Calculated properties

Within HSE, MgCdScN (P2/m) (1 + 1 superlattice) is found to have a volume of 18 Å³/atom. AuIn (Pnma) was studied in MACE-MPA-0 (machine-learned potential), where its volume equals 22 Å³/atom. CdTe (P63/mmc) was studied in HSE, where its volume equals 28 Å³/atom. In experiments on CdTe (F-43m), the volume is 34.01 Å³/atom (diffraction). Within rev-vdW-DF2, MoS2 (R-3m) is found to have a volume of 18 Å³/atom. Experimentally, MoS2 (R3m) has a volume of 17.68 Å³/atom (diffraction). NbAsP (P2/m) (1 + 1 superlattice) was studied in PET-MAD-S 1.6 (machine-learned potential), where its volume equals 17 Å³/atom. Tl2K2SeS (P21/c) (2 + 2 superlattice) was studied in PET-OMat-S (machine-learned potential), where its volume equals 34 Å³/atom. Sr2CuO3 (Immm) was studied in MACE-MPA-0 (machine-learned potential), where its volume equals 15 Å³/atom. Experimentally, it has a volume of 14.54 Å³/atom (diffraction). BaCaAg4 (Pmma) (2 + 2 superlattice) was studied in r²SCAN, where its volume equals 26 Å³/atom. Y2ScGaC (P4/mmm) was studied in GGA-PBEsol, where its volume equals 21 Å³/atom. Within r²SCAN, Ti5Cr (P-62m) is found to have a volume of 17 Å³/atom. Within TPSS, NaCl-type InSb is found to have a volume of 28 Å³/atom. Measurements on InSb (F-43m) find a volume of 33.85 Å³/atom (diffraction). Within DFT-LDA, Zn2C (Fm-3m) is found to have a volume of 11 Å³/atom. Zn2SeS (P-4m2) (3 + 3 superlattice) was studied in r²SCAN, where its volume equals 21 Å³/atom. Hf4InGa (C2/m) was studied in r²SCAN, where its volume equals 21 Å³/atom. Within PBEsol+D3, SnSeS (P3m1) (4 + 4 superlattice) (remark: doubtful: it relaxed to a cell whose proportions differ from the given one's by over 8%) is found to have a volume of 23 Å³/atom. Within PET-OMat-S (machine-learned potential), TaIr3 (P63/mmc) is found to have a volume of 15 Å³/atom. Experimentally, TaIr3 (Pm-3m) has a volume of 14.67 Å³/atom (diffraction). Within r²SCAN, In4SeS (Amm2) is found to have a volume of 26 Å³/atom. Within PET-OMAD-S (machine-learned potential), Cu2AlInBr8 (C2) (1 + 1 superlattice) is found to have a volume of 30 Å³/atom. Ca2Pd2Al2SiGe (Pm) (1 + 1 superlattice) was studied in GGA-PBEsol, where its volume equals 20 Å³/atom. Ir2SnGe (P-6m2) (3 + 3 superlattice) was studied in PET-OMat-S (machine-learned potential), where its volume equals 18 Å³/atom. Within GGA-PBEsol, Ta3FeNi (Cmme) (2 + 2 superlattice) is found to have a volume of 15 Å³/atom. TaNbFe4Pt2 (P4/mmm) (1 + 1 superlattice) was studied in GGA-PBEsol, where its volume equals 13 Å³/atom. Within HISS, Cr4CoRh (F-43m) (1 + 1 superlattice) is found to have a volume of 11 Å³/atom. Within GGA-PBEsol, Cr3Mo3Ge2 (R-3) (2 + 2 superlattice) is found to have a volume of 13 Å³/atom. TaAu4Ag (P4/mmm) was studied in GAM, where its volume equals 18 Å³/atom. CsTlNiSe2 (Imm2) was studied in r²SCAN, where its volume equals 29 Å³/atom. Within GGA-PBEsol, CsBrCl2 (R-3m) is found to have a volume of 32 Å³/atom. Within EAM (force field), Mo2CoPt (I4/mmm) is found to have a volume of 15 Å³/atom. Os8AlGa (P4/m) (1 + 1 superlattice) was studied in GGA-PBEsol, where its volume equals 14 Å³/atom. CoIrNiPtCu6 (Pm) (1 + 1 superlattice) was studied in PET-OMat-S (machine-learned potential), where its volume equals 12 Å³/atom. TiWCoCu (Pm) was studied in SevenNet-0 (machine-learned potential) (remark: doubtful: it relaxed to a cell whose proportions differ from the given one's by over 8%), where its volume equals 14 Å³/atom. LiPdAu (P-4m2) (2 + 2 superlattice) was studied in BLYP, where its volume equals 20 Å³/atom.